Calculated properties

Cu₄Co(100) surface (C2/m) (slab thickness = 11.0 Å) was studied in DFT-PBEsol, where its mean distance to the nearest neighbour equals 2.460 Å, its distance between the film's outermost nuclei equals 10.03 Å and its shortest distance between two atoms equals 2.443 Å.

SnGeSi₄O₁₂ (C2) was studied in rigid-ion Morse (force field), where its transverse speed of sound in a polycrystal equals 2.703 km/s and its elastic Debye temperature equals 365.8 K.

InBP₂(112̄0) surface (R3m) (slab thickness = 3.7 Å) was studied in DFT-PBE, where its ionization potential equals 5.4 eV.

TiS(112̄0) surface (P6̄m2) (slab thickness = 11.3 Å) was studied in DFT-PBE, where its work function equals 3.5 eV.

The (010) surface of Ga2AlSb3 (Imm2) (6.5 Å film) was studied in DFT-PBEsol, where its surface energy equals 0.6 J/m².

Within DFT-PBE, ZrHf₃Ca₄S₁₂ (Pm) (remark: doubtful: it includes the strain energy of another functional's geometry) is found to have an energy of mixing from CaZrS3 and CaHfS3 in the Pnma structure of 0.033 meV/atom.

A two-dimensional (2D) nanosheet of MoWS₂Te₂ (Cm) (number of layers: 1) was studied in rev-vdW-DF2, where its hole mass (harmonic mean over directions) equals 0.579 m_e.

Within vdW-DF-cx, a two-dimensional (2D) nanosheet of 2H-WTe₂ (number of layers: 1) is found to have an ionization potential of 4.9 eV.

Within DFT-r2SCAN, Al₂Ga₂In₄Sb₃As₅ (Amm2) (remark: doubtful: it includes the strain energy of another functional's geometry) is found to have an energy of mixing from In2GaAlSb4 and In2GaAlAs4 in the Pmm2 structure of 21.41 meV/atom.

beta-Nb₂N(101̄0) surface (slab thickness = 13.7 Å) was studied in revPBE (remark: doubtful: it includes the strain energy of another functional's geometry), where its surface energy equals 2.6 J/m².

Within DFT-PBEsol, CuGaPCl (I212121) (remark: doubtful) is found to have a mean electronic relative permittivity of 9.279.

Neutral Li on the Mg site (Li_Mg) in half-Heusler BiMgLi (supercell of 24 atoms) was studied in DFT-PBEsol (remark: doubtful), where its net spin moment of the cell equals 0.260 μB and its largest spin moment on one atom equals 0.017 μB.

Within DFT-PBE, CuAu-ordered GaAlN₂ (P4̄m2) is found to have a volume of 11 Å³ per atom.

Within DFT-PBE, Al₂GaSbAs₂ (F222) is found to have a computed band gap of 0.7 eV.

NiFeB₂(010) surface (P2₁/m) (slab thickness = 9.1 Å) was studied in DFT-r2SCAN, where its work function equals 5.3 eV.

MnCd₂S₃(010) surface (Imm2) (slab thickness = 18.1 Å) was studied in DFT-PBE, where its electron affinity equals 4.4 eV.

A neutral native N interstitial (Nᵢ) in GeSi₅N₈ (I4̄) (supercell of 28 atoms) was studied in DFT-PBEsol, where its largest shift of a host atom equals 0.861 Å.

Within DFT-PBEsol, In3P2As (Imm2) is found to have a volume of 26 Å³ per atom.

GeSc₂Te₄(100) surface (I4̄m2) (slab thickness = 8.9 Å) was studied in DFT-HSE06, where its computed band gap equals 1.2 eV.

Pd₂SrGe₂ (I4/mmm) was studied in DFT-r2SCAN, where its lattice constant a equals 4.402 Å and its lattice constant c equals 10.28 Å. As measured, Pd2SrGe2 (I4/mmm) has a = 4.397, c = 10.065 Å (ThCr2Si2-type body-centered tetragonal, X-ray powder diffraction).

The (010) surface of Li2CuO2 (Immm) (7.2 Å film) was studied in DFT (LDA), where its surface energy equals 0.8 J/m².

Within PW91, a slab cut parallel to the (101̄0) plane of Sn₂CdAu (approximately 12 Å thick, indexed in the ordered unit cell, with Sb on the outermost Sn sites) (remark: doubtful) is found to have a density of states within about 0.2 eV of the Fermi level of 0.430 states/eV per atom.

Within DFT-PBE, Nb₂AsP (Imm2) (remark: doubtful) is found to have a density of states within about 0.2 eV of the Fermi level of 0.176 states/eV per atom.

Within HSE06@PBE, a neutral O vacancy defect (Vac_O) (next to 3 Ga and 1 Mg) in Ga₄ZnMgO₈ (F4̄3m) (supercell of 28 atoms) is found to have a computed widest gap near the Fermi level of 1.997 eV and a computed gap between filled and empty levels of 1.997 eV. In the lab, undoped Zn0.5Mg0.5Ga2O4 (alloy, spinel, Fd-3m) shows an optical gap of 4.75 eV (single crystal, optical absorption).

A Hf dopant on an Y site (Hf_Y) in M'-TaYO₄ (25% Hf-doped) was studied in DFT-r2SCAN, where its net spin moment of the cell equals 1 μB and its largest spin moment on one atom equals 0.611 μB.

Sr₂Cs₅Sb₃(100) surface (I4/mmm) (slab thickness = 11.7 Å) was studied in DFT-r2SCAN (remark: doubtful: it includes the strain energy of another functional's geometry), where its surface energy equals 0.3 J/m².

HfSiTe₄(110) surface (Cmc2₁) (slab thickness = 3.8 Å) was studied in DFT-PBE, where its mean distance to the nearest neighbour equals 2.634 Å, its distance between the film's outermost nuclei equals 4.380 Å and its shortest distance between two atoms equals 2.546 Å.

AlScN₂(010) surface (Pmmn) (slab thickness = 6.5 Å) was studied in DFT-PBEsol, where its electron affinity equals 2.9 eV.

Within DFT-PBE, Y₂O₃(010) surface (Pccn) (slab thickness = 18.2 Å) is found to have a computed smallest direct gap of 2.107 eV. In experiments on bulk Y2O3 (Ia-3), the band gap is 5.6 eV (approximate).

Within DFT-PBEsol, the (11-20) surface of Mg2NiZnSn2 (R3m) (8.7 Å film) is found to have a surface energy of 1.0 J/m².

A neutral B vacancy defect (Va_B) (site 1 of 2) in VScB₄ (Pmmm) (supercell of 24 atoms) was studied in DFT (LDA), where its density of states within about 0.4 eV of the Fermi level equals 0.300 states/eV per atom.

P substituting for O in CaH2O2 (P-3m1) (1 in 12) was studied in revPBE+D3(BJ), where its net spin moment of the cell equals 1 μB and its largest spin moment on one atom equals 0.723 μB.